Calculated properties

Compound; Symmetry; System; Theory; Remark; Result; experiment
alpha-cesium chloride; -; -; LDA; -; "longitudinal sound velocity 3.13 km/s; transverse sound velocity vt 1.78 km/s; Debye temp. 187 K"; longitudinal speed of sound = 2.82 km/s (CsCl type, 286 K, Hill average from single-crystal constants, ultrasonic pulse), transverse speed of sound = 1.594 km/s (CsCl type, 286 K, Hill average from single-crystal constants, ultrasonic pulse), Debye temperature = 175 K
CdI2-type cobalt(II) bromide; -; -; r2SCAN+U+rVV10; -; bulk modulus 26 GPa; bulk modulus = 24.9 GPa
zinc-blende GaP; F-43m; -; rev-vdW-DF2; -; calculated E_gap 1.55 eV; band gap = 2.35 eV (an indirect gap, at 1.3 K)
ZnBr2; I41/acd; -; HSE06+D3; -; calculated E_gap 4.49 eV; -
sodium trititanate; P2_1/m; r2SCAN-optimized structure; HSE06; -; calculated minimum direct energy gap 4.85 eV; optical gap = 3.7 eV (pristine, undoped, UV-vis diffuse reflectance)
KTP-type thallium titanyl phosphate; -; at the r2SCAN+D4 geometry; r²SCAN; -; electronic contribution to the dielectric constant 4.20; -
L21 MnCo2Ge; -; -; r2SCANh; -; atomic volume 11.5 Å³/atom; -
bromellite (beryllium oxide); -; -; PBEsol; -; atomic volume 6.9 Å³/atom; volume = 6.90 Å³/atom (diffraction)
Ta3N5; Cmcm; -; PBEsol; without LO-TO splitting; highest-frequency Γ mode without LO–TO splitting 884 cm-1; Ta3N5 (orthorhombic Ta3N5, Cmcm): highest zone-centre phonon = 910 cm⁻¹ (film, 300 K, Raman spectroscopy)
magnesium orthoborate; Pnnm; -; PBEsol; -; formation energy -2.71 eV atom⁻¹; -
jadarite (LiNaHSiB3O8); -; -; rev-vdW-DF2; -; formation energy -2.44 eV atom⁻¹; -
rhombohedral BiI3; R-3; -; optB88-vdW; -; formation energy -0.46 eV atom⁻¹; formation enthalpy = -150 kJ/mol (298 K)
layered LiCoO2; R-3m; -; PBEsol; -; ω_max(Γ) with LO-TO splitting 624 cm-1; -
orthorhombic copper germanate; Pmma; -; r2SCAN+D4; -; formation energy -1.39 eV atom⁻¹; -
scheelite-type europium(II) tungstate; -; -; B3LYP; -; "Eu spin moment 6.80 Bohr magnetons; W spin moment 0.01 Bohr magnetons"; -
half-Heusler SnPtTi; F-43m; -; rev-vdW-DF2; -; formation energy -0.82 eV atom⁻¹; -